Computed values

rev-vdW-DF2 predicts that MoVS2Te2 in Cm has a volume of 21.3 Å³ per atom.

DFT-PBEsol predicts that Zn4Cd2STe5 in Cm has a volume of 28.3 Å³ per atom.

DFT-r2SCAN predicts that Ni4CaSi6 in I-42m has a volume of 14.0 Å³ per atom.

In experiments on MnB (Pnma), the volume is 8.59 Å³/atom (300 K, diffraction). DFT-PBEsol predicts that MnB (manganese monoboride) in Cmcm has a volume of 8.1 Å³ per atom.

DFT-r2SCAN gives InPtMg in I4mm a volume of 17.9 Å³ per atom.

DFT-PBEsol gives SnY2S in I41/amd a volume of 24.8 Å³ per atom.

DFT-PBEsol gives Ta6C5N in Amm2 a volume of 11.8 Å³ per atom.

PET-OMat-S (machine-learned potential) gives ordered Cd0.8Zn0.2Se0.4S0.6 in P1 a volume of 26.2 Å³ per atom.

DFT-PBEsol gives Al2Sc6O in Fm-3m a volume of 18.6 Å³ per atom.

DFT-PBEsol gives Bi2AgK2Cs3 in C2/m a volume of 42.0 Å³ per atom.

PET-OMat-S (machine-learned potential) predicts that Sn4Au5 in I4/m has a volume of 25.0 Å³ per atom.

PET-OMat-S (machine-learned potential) predicts that VTa2Si2 in P4/mbm has a volume of 15.0 Å³ per atom.

DFT-PBEsol predicts that ScPd5Ge2 in Immm has a volume of 16.1 Å³ per atom.

MS1 gives Nb3Ir5 in Amm2 a volume of 15.1 Å³ per atom.

MACE-MPA-0 (machine-learned potential) predicts that ordered GaTa0.75Nb0.25O4 in C2 has a volume of 11.0 Å³ per atom.

MACE-MPA-0 (machine-learned potential) gives La10Ag8ZnCu in I4/mmm a volume of 27.6 Å³ per atom.

PET-OMat-S (machine-learned potential) gives Zn4AgAuCu in P2/m a volume of 16.2 Å³ per atom.

DFT-r2SCAN gives ordered CoGa0.2Al0.8 in P4/mmm a volume of 11.3 Å³ per atom.

r2SCAN+SOC predicts that MgLuScB6 in P-6m2 has a volume of 10.3 Å³ per atom.

WC gives AlMgSbTe in Cm a volume of 31.8 Å³ per atom.

MACE-MPA-0 (machine-learned potential) predicts that ZnBi2O6 in P-31m has a volume of 13.5 Å³ per atom.

DFT-PBEsol gives BiInPd2Zr2 in I-42d a volume of 21.6 Å³ per atom.

SOGGA gives La3CSb in Pm-3m a volume of 26.4 Å³ per atom.

DFT-r2SCAN predicts that Al2FeTa6 in P-62m has a volume of 16.7 Å³ per atom.